Calculated properties

B2 MnRh (under biaxial strain of +2.4% in the (110) plane) was studied in SCAN+rVV10, where its net magnetic moment equals 2.08 μB per atom.

As measured, WC (P-6m2) has a volume of 10.32 Å³/atom (diffraction). hexagonal tungsten carbide was studied in r²SCAN+SOC, where its volume equals 10.4 Å³ per atom.

CdGa4As4Se in R3m was studied in DFT-PBEsol, where its calculated band gap equals 0.25 eV.

Within optB88-vdW, K2AuCl4 in P4/mmm (remark: doubtful: it includes the strain energy of another functional's geometry) is found to have a formation energy of -1.46 eV per atom.

Within BLYP, Ba2 H2 Se1 in P-3m1 (at 8 GPa) is found to have a volume of 23.8 Å³ per atom.

Within DFT-PBEsol, Cd4Zn4S5Se3 in R3m is found to have a bulk modulus of 63 GPa.

Hf1 S2 Se4 Ti1 Zr1 in Cm was studied in r²SCAN+D3(BJ), where its highest zone-centre vibration of the computed cell equals 320.4 cm⁻¹.

Ta4 Ti3 in P6/mmm (lattice fixed to that of Ta4V3) was studied in MS1, where its density of states within about 0.2 eV of the Fermi level equals 1.223 states/eV per atom.

ordered In0.25Ga0.75Sb0.25As0.75 in Amm2 (at 1 GPa) was studied in M06, where its calculated smallest direct gap equals 1.174 eV.

Cd1 Pb1 Se2 Sn2 Te2 in Pmmm was studied in mBEEF, where its volume equals 29.2 Å³ per atom.

MgGa2O4 in Cmcm was studied in DFT (r2SCAN), where its volume equals 9.4 Å³ per atom.

Ag2 Ba1 F8 Ti1 in P2/m (at 2 GPa) was studied in DFT (r2SCAN), where its lowest optical phonon at the zone centre (negative if imaginary) equals 46.12 cm⁻¹, its mean electronic relative permittivity equals 2.848 and its long-wavelength refractive index (mean over directions) equals 1.688.

Within vdW-DF-cx, Ba4Cu2AsP in P2/m is found to have a calculated band gap of 0.74 eV.

Within r²SCAN+SOC, As1 Ca1 N1 Ni1 in P4/nmm is found to have a density of states within about 0.2 eV of the Fermi level of 0.420 states/eV per atom.

Within DFT-PBEsol, Al4 Ni3 Pt1 in Im-3m is found to have an electron-phonon coupling constant λ of 0.390 and an electrons' mean free path at 300 K of 12.17 nm.

Within HSEsol+SOC, Ga2 Sn1 Te1 in I-42d is found to have a volume of 29.1 Å³ per atom.

Within hybrid DFT (HSE06), ordered CuSn0.5Ge0.5Te2 in I-42m is found to have a volume of 31.2 Å³ per atom.

Al1 As7 Ga3 In3 in R3m was studied in DFT-PBEsol, where its volume equals 25.0 Å³ per atom.

NaAlSe2 in C2 (-2.4% uniaxial strain along [010]) was studied in DFT-PBEsol, where its lowest optical phonon at the zone centre (negative if imaginary) equals 51.96 cm⁻¹, its mean electronic relative permittivity equals 3.062 and its long-wavelength refractive index (mean over directions) equals 1.750.

Within DFT (r2SCAN), Mo3 Nb2 Ta1 in Cmm2 is found to have a resistivity at 300 K of 9.7 μΩ cm.

Al4 As4 B1 Sb1 in I-4m2 ([100]–[001] shear strain: +3%) was studied in hybrid DFT (HSE06) (remark: without LO-TO splitting), where its highest zone-center phonon frequency equals 577 cm⁻¹.

Within DFT (r2SCAN), LaScSi in I4/mmm is found to have a density of states within about 0.2 eV of the Fermi level of 1.163 states/eV per atom, a shear modulus (Hill average) of 27.86 GPa, a Young's modulus (Hill average) of 72.92 GPa, an elastic constant C11 of 108.6 GPa, an elastic constant C12 of 41.62 GPa and an elastic constant C13 of 36.19 GPa.

Within AM05, VAu in P21/m is found to have a calculated band gap of 0.00 eV.

Ge1 Hf2 O8 Zr1 in I-4 was studied in MACE-MPA-0 (machine-learned potential) (remark: without LO-TO splitting), where its highest zone-center phonon frequency equals 718 cm⁻¹.